Calculations on monoclinic VTaH (Cm) with PBE yield a mean density of states in a window of roughly ±0.2 eV centred on E$_{F}$ of 0.622 states/eV per atom and an avg. Fermi velocity v$_{F}$ of 4.457 10⁵ m/s.
When CuAl2 (I4/mcm) is measured, the volume is 14.96 Å³/atom (diffraction). With r2SCAN, we obtain for fluorite-type CuAl$_{2}$ a volume of 15.7 Å³ per atom.